First-principles data

- Na2Li3CrF8 (R-3m): PBE+U net moment 0.21 μB per atom
- HfVSiO6 (P3m1), at 10 GPa: r²SCAN+rVV10 net moment 0.11 μB per atom
- MgMnF4 (Cmmm), +3% uniaxial strain along [010]: RPBE net moment 0.83 μB per atom
- Bi2FeAlO6 (Pmm2): vdW-DF-C09 (remark: not the ground state) net moment 0.50 μB per atom
- Sc2V2CoCu (P4/mmm): PBE net moment 0.13 μB per atom
- Na2NiO2 (P-3m1): PBEsol net moment 0.25 μB per atom
- Ni4Mn3Al (Im-3m): PBEsol net moment 1.60 μB per atom
- AuCoIn (P63/mmc): LDA net moment 0.12 μB per atom
- Ag2CrI6O18 (R-3): r2SCAN net moment 0.07 μB per atom
- L10 CoNi (P4/mmm): rev-vdW-DF2 net moment 1.13 μB per atom [measured: Co0.5Ni0.5 (alloy, fcc, Fm-3m): saturation moment per atom 1.173 μB (298 K)]
- Na4VFe3O8 (C2/m): r2SCAN net moment 0.81 μB per atom
- AgCrZrSe4 (P2/m): PBEsol net moment 0.43 μB per atom
- CoRuAl (F-43m): PBEsol net moment 0.70 μB per atom
- CoFe (Cmmm): PBE+rVV10L net moment 2.12 μB per atom [measured: CoFe (Pm-3m): saturation moment per atom 2.5 μB (0 K)]
- ZrMoTi2O8 (C222): PBEsol net moment 0.16 μB per atom
- LiCdCoF6 (C2/c): r2SCAN net moment 0.44 μB per atom
- FeLa2BiO6 (R-3), +0.8% uniaxial strain along [1-100]: PBEsol net moment 0.50 μB per atom
- Mn2CuCdSb2 (R3m): PBEsol net moment 1.29 μB per atom
- MnBi2S4 (R-3m): vdW-DF2 net moment 0.71 μB per atom
- IrCo2 (C2/c): PBEsol net moment 1.12 μB per atom
- TiMnCuAs (I41/amd): PBE net moment 0.00 μB per atom
- Li3Ni3TiO8 (C2/c): PBE+U net moment 0.20 μB per atom
- WTi2VO8 (Pmmm), -1.5% uniaxial strain along [100]: PBEsol net moment 0.15 μB per atom
- HfFe2 (Fd-3m), spins alternating (001) planes: PBEsol net moment 0.00 μB per atom [measured: HfFe2 (Fd-3m): saturation moment per atom 1.12 μB (4.2 K, saturation magnetization)]
- Fe5Co4Pd (P4/mmm), -1% biaxial strain in the (001) plane: PBE net moment 2.11 μB per atom
- GeCrTe3, sheet, +1.2% biaxial strain in its plane: LDA net moment 0.60 μB per atom
- Eu4Ag3InAs4 (P-6m2), at 1 GPa: RPBE net moment 2.40 μB per atom
- NiHgF3 (Pm-3m), spins alternating (001) planes: LDA net moment 0.00 μB per atom
- rutile nickel difluoride: PW91 net moment 0.00 μB per atom
- Ni (Fm-3m): PBE+SOC net moment 0.64 μB per atom [measured: saturation moment per atom 0.61 μB (fcc, 298 K)]
- Mn2GeMoO7 (Cm), -3% biaxial strain in the (001) plane, other dimensions held: PBE+U net moment 0.91 μB per atom
- CoRu (Pm-3m), on the lattice of CoFe: WC net moment 0.72 μB per atom